PBEsol gives elpasolite Cs2NaLaCl6 [Fm-3m] a volume of 32.4 Å³ per atom.
PBEsol predicts that tantalum arsenide (TaAs) [I41md, #109] has a volume of 17.1 Å³ per atom.
PBE+D3(BJ) gives Ga4Te2SeS [P3m1, #156] a volume of 26.4 Å³ per atom.
In the lab, ZrTiSe4 (P2/m) at ambient pressure shows a volume of 23.13 Å³/atom (diffraction). PBEsol predicts that ZrTiSe4 [P-4m2, #115] (at a pressure of 3 GPa) has a volume of 21.2 Å³ per atom.
PBE predicts that La2FeAlO6 [P4/mmm] has a volume of 11.5 Å³ per atom.
LDA gives ScInO2Se [P2/m, #10] (at a pressure of 20 GPa) a volume of 13.7 Å³ per atom.
EAM (force field) predicts that Ni3Cu [Cmmm, #65] has a volume of 11.1 Å³ per atom.
r2SCAN gives Ti2Sn3O10 [Cmmm, #65] a volume of 11.4 Å³ per atom.